Q: What does revTPSS give for fluorite-type In$_{2}$Au?
A: The longitudinal sound velocity is 3.14 km/s, the transverse acoustic velocity is 1.45 km/s and the θ$_{D}$ is 171 K.
In experiments on it, the Debye temperature is 187 K (CaF2 type, calorimetric, extrapolated to 0 K).

Q: What does vdW-DF3-opt2 give for MnGa4 in Im-3m?
A: The longitudinal sound velocity is 5.29 km/s, the transverse acoustic velocity is 3.20 km/s and the θ$_{D}$ is 407 K.
Experiment gives it a Debye temperature of 389 K (cubic PtHg4 type, calorimetric, relaxation calorimetry).

Task: estimate the SCAN result for zinc-blende InSb.
Answer: longitudinal sound velocity 3.60 km/s, transverse acoustic velocity 1.99 km/s and θ$_{D}$ 200 K
In the lab, it shows a longitudinal speed of sound of 3.8 km/s, a transverse speed of sound of 1.91 km/s (293 K) and a Debye temperature of 200 K (zincblende, from elastic constants).

Q: What does revTPSS give for 1T-CrTe2 in P-3m1?
A: The longitudinal sound velocity is 3.06 km/s, the transverse acoustic velocity is 1.67 km/s and the θ$_{D}$ is 185 K.

Q: What does MS2 give for alpha-CsCl in Pm-3m?
A: The longitudinal sound velocity is 2.79 km/s, the transverse acoustic velocity is 1.60 km/s and the θ$_{D}$ is 160 K.
Experiment gives CsCl (Pm-3m) a longitudinal speed of sound of 2.839 km/s (CsCl structure, polycrystal, derived from elastic constants and density, VRH average), a transverse speed of sound of 1.594 km/s (CsCl type, 286 K, Hill average from single-crystal constants, ultrasonic pulse) and a Debye temperature of 166 K.

Q: What does revTPSS give for trirutile Ta$_{2}$NiO$_{6}$?
A: The longitudinal sound velocity is 6.13 km/s, the transverse acoustic velocity is 3.22 km/s and the θ$_{D}$ is 466 K.

Task: estimate the r2SCAN result for zinc-blende GaAs.
Answer: longitudinal sound velocity 5.07 km/s and θ$_{D}$ 348 K
Experiment gives GaAs (F-43m) a longitudinal speed of sound of 5.24 km/s and a Debye temperature of 355 K (zincblende).

Task: estimate the OFR2 result for CaF$_{2}$ in Fm-3m.
Answer: longitudinal sound velocity 6.76 km/s, transverse acoustic velocity 3.67 km/s and θ$_{D}$ 513 K
As measured, it has a longitudinal speed of sound of 6.696 km/s (273.1 K, Hill average of single-crystal constants), a transverse speed of sound of 3.68 km/s (273.1 K, Hill average of single-crystal constants) and a Debye temperature of 474 K (from Debye-type fit to thermal expansion).

Task: estimate the BLYP result for alpha-Bi2O3 in P21/c.
Answer: longitudinal sound velocity 2.65 km/s, transverse acoustic velocity 1.62 km/s and θ$_{D}$ 194 K
When it is measured, the Debye temperature is 316 K (α).

Q: What does vdW-DF2 give for cubic NiSe$_{2}$?
A: The longitudinal sound velocity is 3.97 km/s, the transverse acoustic velocity is 2.16 km/s and the θ$_{D}$ is 262 K.
As measured, NiSe2 (Pa-3) has a Debye temperature of 297 K (calorimetric, near 0 K, from T^3 law).

Q: What does revPBE+D3 give for rock-salt NaF?
A: The longitudinal sound velocity is 5.65 km/s, the transverse acoustic velocity is 3.38 km/s and the θ$_{D}$ is 474 K.
In experiments on it, the longitudinal speed of sound is 5.663 km/s (NaCl structure, polycrystal, derived from elastic constants and density, VRH average), the transverse speed of sound is 3.323 km/s (NaCl structure, polycrystal, derived from elastic constants and density, VRH average) and the Debye temperature is 492 K (from elastic constants at 4.2 K).

Task: estimate the vdW-DF2 result for Yb in Fm-3m.
Answer: longitudinal sound velocity 2.16 km/s, transverse acoustic velocity 1.23 km/s and θ$_{D}$ 115 K
Experimentally, Yb (fcc, Fm-3m) has a longitudinal speed of sound of 1820 m/s, or 1.82 km/s. Experimentally, Yb (phase not stated) has a Debye temperature of 118 K (low-temperature limit).

Q: What does optB86b-vdW give for IrSb3 in Im-3?
A: The longitudinal sound velocity is 4.49 km/s, the transverse acoustic velocity is 2.59 km/s and the θ$_{D}$ is 290 K.
Experimentally, it has a longitudinal speed of sound of 4675 m/s, or 4.675 km/s (skutterudite, 298 K, ultrasonic), a transverse speed of sound of 2717 m/s, or 2.717 km/s (skutterudite, 298 K, ultrasonic) and a Debye temperature of 303 K (skutterudite).

Q: What does BLYP give for CdO in Fm-3m?
A: The longitudinal sound velocity is 4.73 km/s, the transverse acoustic velocity is 2.33 km/s and the θ$_{D}$ is 322 K.
In the lab, it shows a Debye temperature of 255 K (NaCl structure, diffraction, divalent-ion scattering factors, X-ray Debye-Waller factors).

Q: What does RPBE give for AlB2-type MgB2 in P6/mmm?
A: The longitudinal sound velocity is 10.7 km/s, the transverse acoustic velocity is 6.65 km/s and the θ$_{D}$ is 991 K.
Measurements on MgB2 (P6/mmm) find a Debye temperature of 965 K (polycrystal, calorimetric).

Q: What does AM05 give for tetragonal TlSe?
A: The longitudinal sound velocity is 2.14 km/s, the transverse acoustic velocity is 1.15 km/s and the θ$_{D}$ is 124 K.
Measurements on it find a Debye temperature of 180 K (tetragonal).